First-principles data

ScGeSe [P4/nmm]; r2SCAN+rVV10; volume: 19.4 Å³/atom
Hf4NbN5 [P-6m2]; r²SCAN; volume: 11.5 Å³/atom
indium fluoride [R-3c]; r²SCAN; volume: 14.8 Å³/atom; vs lab value: volume 15.19 Å³/atom (diffraction)
SmInS3 [Pmc2_1]; HSE; volume: 23.2 Å³/atom